1. EuNi$_{2}$B$_{6}$ in Cmmm, No. 65: DFT (PBE) bulk modulus 196 GPa
2. CsLaSe$_{2}$ in R$\bar{3}$m, No. 166: r2SCAN+rVV10 bulk modulus 36 GPa
3. MgVH4 in R-3m, no spin: DFT (PBE) bulk modulus 105 GPa
4. Cu$_{2}$MgTiO$_{4}$ in Pnnm, No. 58, no spin: r2SCAN meta-GGA bulk modulus 151 GPa
5. V$_{2}$ReIr in Fm$\bar{3}$m, No. 225, no spin: r2SCAN meta-GGA bulk modulus 297 GPa
6. Hf3Ge2 in P4/mbm: r2SCAN meta-GGA bulk modulus 143 GPa
7. fluorite-type lanthanum dihydride: r2SCAN meta-GGA bulk modulus 64 GPa; vs experiment: bulk modulus = 66.7 GPa (at room temperature, by high-pressure x-ray diffraction)
8. Sr3Co2O7 in I4/mmm: r2SCAN meta-GGA bulk modulus 132 GPa
9. CaF2-type PtGa$_{2}$: r2SCAN meta-GGA bulk modulus 135 GPa
10. chromium(III) nitride (CrN) in P6$_{3}$mc, No. 186, no spin: DFT (PBE) bulk modulus 321 GPa; vs experiment: CrN (Pnma): bulk modulus = 243 GPa (zero-pressure modulus from compression)
11. KC8 in Fddd: r2SCAN+rVV10 bulk modulus 113 GPa
12. GdBeSi in I4$_{1}$md, No. 109: r2SCAN meta-GGA bulk modulus 94 GPa
13. ScPdP in Pnma, No. 62: r2SCAN meta-GGA bulk modulus 146 GPa
14. Au$_{2}$TiIn in Fm$\bar{3}$m, No. 225: DFT (PBE) bulk modulus 124 GPa
15. Ba$_{2}$VSi$_{2}$O$_{7}$Br in P4bm, No. 100: r2SCAN+U bulk modulus 99 GPa